DFT results

| Crystal | Space group | Case | measured | Method | Remark | Formation energy [eV/atom] |
|---|---|---|---|---|---|---|
| ordered Sc0.5In0.25Ga0.25N | Pmmm, #47 | - | - | PBEsol | - | -0.98 |
| ordered InTe0.5Se0.25S0.25 | P3m1, #156 | - | - | SevenNet-l3i5+D3(BJ) (machine-learned potential) | - | -0.38 |
| Al3P2As | Cm, #8 | - | - | PET-MAD-S 1.6 (machine-learned potential) | - | -0.69 |
| ordered Ge0.2Si0.8C | I-4, #82 | - | - | PBEsol | - | -0.14 |
| Pb2Ga2Te5 | P-3m1, #164 | - | - | LDA | doubtful: it includes the strain energy of another functional's geometry | -0.15 |
| ordered ZrS0.75Se1.25 | P3m1, #156 | - | - | LDA | - | -1.42 |
| SOD-magnesium monoxide | - | - | MgO (periclase, Fm-3m): formation enthalpy = -143.84 kcal/mol | PBE | - | -2.60 |
| PtNi3Al4 | R3, #146 | - | - | PET-OMat-S (machine-learned potential) | - | -0.74 |
| ordered CsSnCl1.5Br1.5 | P-4m2, #115 | - | - | PET-OMAD-S (machine-learned potential) | - | -1.40 |
| Sr2NBr | R-3m | - | - | r2SCAN | - | -1.59 |
| CrSeO6 | P4mm, #99 | - | - | PBEsol | - | -0.79 |
| NbWTe4 | P-6m2, #187 | - | - | rev-vdW-DF2 | - | -0.24 |
| EuNi4Si2 | Pnma, #62 | - | - | PBE+U | - | -0.41 |
| CdNi2O4 | Fd-3m | spins ferromagnetic | - | PBEsol | - | -0.88 |
| CdSb | F-43m | - | CdSb (Pbca): formation enthalpy = -14 kJ/mol (298 K, thermochemical tables) | r2SCAN | doubtful: it includes the strain energy of another functional's geometry | 0.16 |
| Cd6MnO8 | Fm-3m | - | - | PBE+U | - | -1.47 |
| CaVSnO5 | C2/c, #15 | - | - | PBE+U | - | -2.50 |
| dibismuth tetroxide | P42/mnm, #136 | initial structure: Imma | - | MACE-MPA-0 (machine-learned potential) | - | -1.16 |
| ordered Ga0.125Al0.875 | P4/mmm, #123 | - | - | PBE | - | 0.01 |
| Nb4ZrC2N3 | P-6m2, #187 | - | - | PET-OMat-S (machine-learned potential) | - | -0.75 |
| LiBeSb | P63mc, #186 | - | - | PW91 | - | -0.28 |
| Ca4ZnO5 | I4/m, #87 | - | - | revPBE | - | -2.59 |
| ordered GaAs0.25Sb0.75 | Amm2, #38 | - | - | PBE | - | -0.19 |
| CsSnI2Br perovskite | P4/mmm, #123 | - | - | PBEsol | - | -1.19 |
| VW2NbS8 | P3m1 | - | - | vdW-DF2 | doubtful: it includes the strain energy of another functional's geometry | -1.03 |
| Sb10Se3 | R-3m, #166 | - | - | LDA | doubtful: it includes the strain energy of another functional's geometry | -0.09 |
| LaMnCrGe2 | I-4m2, #119 | - | - | PET-OMat-S (machine-learned potential) | not the ground state | -0.41 |
| NbW4GeSi9 | I4mm, #107 | - | - | LDA | doubtful: it includes the strain energy of another functional's geometry | -0.40 |
| Ti3NbSi2Ge2 | Pmmm, #47 | - | - | TPSS | doubtful: it includes the strain energy of another functional's geometry | -0.50 |
| Hf4Ti3N7 | C2/m, #12 | - | - | SCAN | doubtful: it includes the strain energy of another functional's geometry | -1.97 |
| KNaSbNbO6 | Pmmm, #47 | - | - | rSCAN | doubtful: it includes the strain energy of another functional's geometry | -2.23 |
| LaBiGa2O6 | R3, #146 | - | - | SevenNet-0+D3(BJ) (machine-learned potential) | - | -2.21 |